Computed values

With r²SCAN, we obtain for Ba2 Hf1 O6 Pt1 (space group #225) a lowest zone-center optical phonon frequency (negative if imaginary) of 120.7 1/cm, a mean κ<sub>lat</sub> (T = 300 K) of 9.279 W/(m K) and an orientation-averaged phonon thermal conductivity at 300 K for isotopically pure material of 9.334 W/(m K). With MACE-MPA-0 (machine-learned potential), we obtain for Ti6In2C (space group P4/mmm) a bulk modulus of 107 GPa. With PET-MAD-S 1.6 (machine-learned potential), we obtain for Cl6 Cs1 Ga1 In1 K1 (space group #146) (remark: without LO-TO splitting) an ω<sub>max</sub>(Γ) of 254 1/cm. Calculations on Al2 N4 Sc1 Y1 (space group #160) (-2.4% isotropic strain within the (10-10) plane) with HSE yield a theoretical E<sub>g</sub> of 1.19 eV. Calculations on Al2 Ga2 N3 P1 (space group #8) with SOGGA yield a formation energy from the elements of -0.61 eV per atom. Calculations on Ag1 Cu1 Mg1 Y1 (space group #216) with LAK yield a DOS near E<sub>F</sub> (about ±0.2 eV) of 0.723 states/eV per atom and an average band velocity magnitude at E<sub>F</sub> of 5.088 10⁵ m/s. Calculations on CsRbNaIrCl6 (space group F-43m) with r²SCAN yield a formation energy from the elements of -1.65 eV per atom. With HSE, we obtain for Cd1 F6 K1 Y1 (space group #149) (remark: doubtful) a hole effective mass (harmonic mean over directions) of 8.940 mₑ. Calculations on Co3 V2 (space group #139) (pressure: 4 GPa) with GGA-PBEsol yield a cell volume per atom of 10.9 Å³ per atom. With PET-OMAD-S (machine-learned potential), we obtain for Bi1 F6 Ga1 (space group #148) ((11-20) biaxial strain, ε<sub>∥</sub> = +1%, ε<sub>⊥</sub> = 0) a lowest zone-center optical phonon frequency (negative if imaginary) of 86.92 1/cm. With GGA-PBEsol, we obtain for N2 Ta1 Ti1 (space group #150) a formation energy from the elements of -1.48 eV per atom. Calculations on Hf2 Si1 (space group #140) ((001) biaxial strain, ε<sub>∥</sub> = +2.4%, ε<sub>⊥</sub> = 0) with PET-OMAD-S (machine-learned potential) yield a lowest zone-center optical phonon frequency (negative if imaginary) of 94.12 1/cm. With N12-SX, we obtain for Br4 In1 Na2 Tl1 (space group #10) ([100] axis strained uniaxially by -1.5%) a theoretical lowest direct band-gap energy E<sub>dir</sub> of 3.557 eV. Calculations on Al3 Ga1 (space group #221) with GGA-PBEsol yield a DOS near E<sub>F</sub> (about ±0.2 eV) of 0.392 states/eV per atom, an average band velocity magnitude at E<sub>F</sub> of 12.38 10⁵ m/s, a modulus of rigidity (Hill average) of 14.64 GPa, a VRH Young's modulus of 41.24 GPa, an elastic constant C<sub>11</sub> of 86.44 GPa and an elastic constant C<sub>12</sub> of 69.38 GPa. With r²SCAN, we obtain for Br1 Cl1 Li1 Na1 (space group #25) a theoretical E<sub>g</sub> of 4.99 eV. Calculations on CdZnS2 (space group P3m1) with GGA-PBEsol yield a lowest zone-center optical phonon frequency (negative if imaginary) of 52.05 1/cm. Calculations on LiTaF6 (space group Fm-3m) with r²SCAN yield a formation energy from the elements of -3.49 eV per atom. With GGA-PBEsol, we obtain for Mo<sub>2</sub>GaC MAX phase ([1-100] axis strained uniaxially by +1%) a DOS near E<sub>F</sub> (about ±0.2 eV) of 0.562 states/eV per atom, an energy difference ΔE with respect to the unstrained lattice of 0.873 meV per atom and a uniaxial tensile stress (negative in compression) of 2.198 GPa. With r²SCAN, we obtain for In5 N2 P1 Sb2 (space group #12) (remark: doubtful: it relaxed to a cell whose proportions differ from the given one's by over 8%) a cell volume per atom of 20.5 Å³ per atom. With HSE, we obtain for In2 P1 Sb1 (space group #31) a theoretical lowest direct band-gap energy E<sub>dir</sub> of 0.180 eV. With B3PW91, we obtain for coloradoite (HgTe) ([110] axis strained uniaxially by -0.5%) a uniaxial tensile stress (negative in compression) of -0.106 GPa. Calculations on Lu2Rh2Sb (space group Immm) with r²SCAN+SOC yield a formation energy from the elements of -0.95 eV per atom. With GGA-PBEsol, we obtain for In2 Te1 (space group #166) (pressure: 2 GPa) (remark: without LO-TO splitting) an ω<sub>max</sub>(Γ) of 137 1/cm. Calculations on Ag2HgSnS4 (space group I-42m) (+1% uniaxial strain along [001]) with vdW-DF2 yield a cell volume per atom of 27.9 Å³ per atom. Experiment gives LuVO4 (I41/amd) a volume of 12.80 Å³/atom (298 K, diffraction). With PET-OMAD-S (machine-learned potential), we obtain for scheelite-type LuVO<sub>4</sub> (space group #88) a cell volume per atom of 11.3 Å³ per atom. Calculations on Ag1 Ba2 Cu1 (space group #123) with HSE (remark: doubtful: it includes the strain energy of another functional's geometry) yield a formation energy from the elements of -0.08 eV per atom. With r²SCAN, we obtain for In1 S1 Se2 Y1 (space group #9) an average distance between Se and its 4 nearest neighbours of 2.820 Å and an average distance between S and its 4 nearest neighbours of 2.753 Å. Calculations on Cu1 Pd2 Sn1 (space group #225) with r²SCAN (remark: without LO-TO splitting) yield an ω<sub>max</sub>(Γ) of 177 1/cm. Calculations on Al4 La1 Ti2 (space group #139) with OFR2 yield a cell volume per atom of 18.9 Å³ per atom. Calculations on Fe3 Ti1 Zr2 (space group #166) with PET-OMat-S (machine-learned potential) yield a bulk modulus of 125 GPa. With WC, we obtain for zinc-blende SiGe a theoretical lowest direct band-gap energy E<sub>dir</sub> of 1.526 eV. Calculations on As2 Ga3 Sb1 (space group #156) with SCAN yield a cell volume per atom of 24.7 Å³ per atom.